Calculated properties

Compound, Space group, System, Functional, Remark, Result, expt.
Au5Ag, P4/mmm, "neutral Au vacancy (site 3 of 3), 24-atom cell", r2SCAN-L, -, DOS near EF (about ±0.4 eV) 0.292 states/eV per atom, -
LaCu2P2, P4/nmm, -, DFT-LDA, doubtful: it includes the strain energy of another functional's geometry, ΔHf -0.75 eV/atom, -
KNaGdTaO5, P4/nmm, "(100) surface, 8.5 Å film", GGA-PBEsol, -, surface energy σ 0.73 J/m^2, -
intermetallic Sc2ZrPd, "P4/mmm, tetragonal", "neutral Sc on the Zr site, 32 atoms per supercell, pure elements as reference", vdW-DF3-opt2, doubtful: it includes the strain energy of another functional's geometry, ΔEf 0.08 eV, -
intermetallic Co2Pt2NiAl(010) surface, "C2/m, monoclinic", 3.7 Å thick, r2SCAN+rVV10, doubtful: it includes the strain energy of another functional's geometry, surface energy σ 2.34 J/m^2, -
intermetallic Ti4Rh5Al, "P4/mmm, tetragonal", -, PET-OMAD-S (machine-learned potential), -, "stiffness matrix element C44 68.99 GPa; isotropic Poisson ratio (VRH) 0.355; speed of sound (longitudinal, polycrystalline) 5.657 km s⁻¹; vt (polycrystal) 2.681 km s⁻¹; Debye characteristic temperature from elastic data 371.3 K", -
Ba2Sr3Au2O8, Fmm2, -, SevenNet-l3i5+D3(BJ) (machine-learned potential), -, ΔHf -2.03 eV/atom, -
intermetallic Ba2AuCu, "Pmc21, orthorhombic", -, r2SCAN+SOC, -, DOS near EF (about ±0.4 eV) 0.659 states/eV per atom, -
AgAlS2, P3m1, "Fe substituting for Ag, 1 in 9", DD-r2SCANH, -, calculated largest energy gap near the Fermi level 1.486 eV; calculated ε(lowest unoccupied) − ε(highest occupied) 1.486 eV; total spin magnetic moment of the cell 3 μB; maximum local spin moment 2.808 μB, "undoped AgAlS2 (I-42d): band gap 3.13 eV (single crystal, room-temperature gap)"
intermetallic HfTi2Co2Li3, "Ama2, orthorhombic", -, GGA-PBEsol, -, DOS near EF (about ±0.4 eV) 0.789 states/eV per atom; enthalpy of mixing ΔH_mix from the P-62m end members Hf3Co2Li3 and Ti3Co2Li3 14.92 meV per atom, -
intermetallic Ba3AuGa, "Fmmm, orthorhombic", -, GGA-PBEsol, -, DOS near EF (about ±0.4 eV) 0.834 states/eV per atom, -
sodium strontium oxide (Na2SrO2), "P-3m1, trigonal", "(11-20) facet, 5.6 Å thick", TM, -, calculated minimum direct band gap 1.453 eV, -